First-principles data

| formula | space group | case | theory | remark | result | experiment |
|---|---|---|---|---|---|---|
| ScTe$_{3}$ | - | neutral Te vacancy defect (VTe) (6-fold site) in a sheet, in the scandium-rich limit, using a cell of 32 atoms | r2SCAN+SOC | doubtful: it includes the strain energy of another functional's geometry | formation energy E$_{f}$ -1.0 eV | - |
| SrAu2In | P63/mmc | (10-10) surface, 12.4 Å film | MACE-MPA-0 (machine-learned potential) | - | surface energy per unit area 0.7 J/m2 | - |
| HgWO$_{4}$ | C2/c | Al incorporated on the Hg sublattice (AlHg), 1/4 substitution | DFT (r2SCAN) | doubtful | ΔE$_{sub}$ -4.0 eV | - |
| CuGaW$_{2}$O$_{8}$ | C2/c | Zn incorporated on the Ga sublattice (ZnGa), 1/4 substitution | DFT (r2SCAN) | - | lattice parameter a 9.240 Å; lattice constant b 11.41 Å; lattice parameter c 4.907 Å; mean distance between the dopant and its 6 nearest neighbours 2.073 Å; relative change in mean atomic volume 0.521 % | - |
| BaAu$_{5}$ | P6/mmm | - | SevenNet-l3i5 (machine-learned potential) | - | average volume per atom 24 A^3/atom | volume = 21.23 Å³/atom (diffraction) |
| Rh$_{3}$NiZn$_{4}$ | P4/mmm | Ag incorporated on the Rh sublattice (AgRh) (8-fold site), 1/12 substitution | DFT-PBEsol | doubtful | DOS within ~0.4 eV of E$_{F}$ 0.544 states/eV per atom | - |
| BaPt$_{3}$As(110) | Cmcm | 10.9 Å slab | hybrid DFT (HSE06) | - | DOS within ~0.2 eV of E$_{F}$ 0.274 states/eV per atom | - |
| ordered Si$_{0.5}$Ge$_{0.5}$C | Pmn2$_{1}$ | - | r2SCAN+D3(BJ) | - | directionally averaged hole effective mass (harmonic mean) 0.610 m0; mixing energy relative to SiC and GeC in the P42/mnm structure 17.07 meV atom⁻¹ | - |
| BaCu2In | R-3m | (11-20) surface, 9.0 Å film | hybrid DFT (HSE06) | doubtful: it includes the strain energy of another functional's geometry | surface energy per unit area 0.7 J/m2 | - |
| TaRuRhGe(100) | I$\bar{4}$m2 | 4.0 Å slab | hybrid DFT (HSE06) | doubtful: it includes the strain energy of another functional's geometry | surface energy per unit area 2.4 J/m2 | - |
| W$_{2}$B$_{3}$(100) | Imm2 | 12.1 Å slab | r2SCAN+SOC | - | electron work function 5.1 eV | - |
| Cs$_{2}$O$_{8}$IBr | I$\bar{4}$m2 | - | MACE-MPA-0 (machine-learned potential) | - | compression modulus 14 GPa | - |
| RuSbAs | P21/c | (100) surface, 10.8 Å film | DFT (r2SCAN) | - | electron work function 4.5 eV | - |
| HfFe4Ge2 | P42/mnm | neutral Hf-on-Fe antisite, 28-atom cell, from the pure elements | DFT-PBEsol | doubtful | formation energy E$_{f}$ 0.7 eV | - |
| Ta3Ru4Al | R-3m | Mn substituting for Ta (8-fold site), 1 in 12 | DFT-PBEsol | doubtful | spin polarization around the Fermi energy -0.56 %; total spin moment per cell 4.096 Bohr magnetons | - |
| Ca2Au4AgAl3 | C222 | - | hybrid DFT (HSE06) | - | DOS within ~0.4 eV of E$_{F}$ 0.342 states/eV per atom | - |
| PoSbBr | P3m1 | sheet, 1 layer | rVV10 | - | electron effective mass 0.13 m0 | - |
| Ta$_{4}$AlSi | I422 | - | MACE-MPA-0 (machine-learned potential) | - | compression modulus 223 GPa | - |
| RhGeTe | Pbca | (001) surface, 11.5 Å film | HISS | - | ionization energy 5.7 eV | - |
| YTaN2O | Pmc21 | (010) surface, 18.4 Å film | DFT (r2SCAN) | - | surface energy per unit area 1.0 J/m2 | - |
| YAgSn2S4 | P2/m | - | DFT-PBEsol | - | Hill-averaged shear modulus G$_{H}$ 26.46 GPa; VRH-averaged elastic modulus E 70.51 GPa; polycrystalline Poisson's ratio ν (Hill average) 0.332; speed of sound (longitudinal, polycrystalline) 4.476 km/s; v$_{t}$ (polycrystal) 2.244 km/s; Debye temperature from elastic wave velocities 266.6 K | - |
| Y2PdAs2 | P63mc | (11-20) surface, 6.4 Å film | hybrid DFT (HSE06) | doubtful: this k-mesh is coarse for a metal | ionization energy 4.1 eV | - |
| TlO$_{4}$Br(001) | Pnma | 11.4 Å slab | DFT-PBEsol | - | ionization energy 7.6 eV | - |
| Cs2ThCl6 | Fm-3m | (111) surface, 12.3 Å film | HSEsol | - | electron affinity (EA) 1.5 eV | - |